Calculated properties

In experiments on MnO (Fm-3m), the volume is 10.97 Å³/atom (diffraction). We ran r2SCAN+U on MnO [P63/mmc, no. 194] and found that its atomic volume is 11.0 Å³ per atom.
We ran r2SCAN+rVV10 on BaBiO2Cl [Cmmm, no. 65] and found that its enthalpy of formation is -2.26 eV/atom.
When U2AsP [R-3m, no. 166] is calculated with the Hubbard-I limit (on PBEsol, with multiplets scaled as the lanthanides' are), the f-ion oxidation state (Hubbard-I) is 4 and the energy to transfer an electron from the valence band to the f shell (Hubbard-I) is 0.0 eV.
When BaAc2O4 [I-42d, no. 122] is calculated with hybrid DFT (HSE06), the magnetic moment is 0.00 μB/atom.
We ran r2SCAN+rVV10 on TlSBr7 [R3m] and found that its enthalpy of formation is -0.19 eV/atom.
Experiment gives La2NiO4 (I4/mmm) a volume of 13.61 Å³/atom (diffraction). When high-temperature tetragonal La2NiO4 is calculated with PBE+U, the atomic volume is 13.8 Å³ per atom.
When MnCl3 [C2/c] is calculated with r2SCAN+U, the maximum on-site magnetic moment is 3.86 Bohr magnetons, the magnetic polarization J is 0.52 T, the abs((N_↑ − N_↓)/(N_↑ + N_↓)) at E_F is 100 % and the ferromagnetic stabilization energy relative to the lowest competing magnetic order is 12 meV per magnetic atom.
When Ba2AlSbO6 [Fm-3m, no. 225] is calculated with DFT-PBE, the enthalpy of formation is -2.41 eV/atom.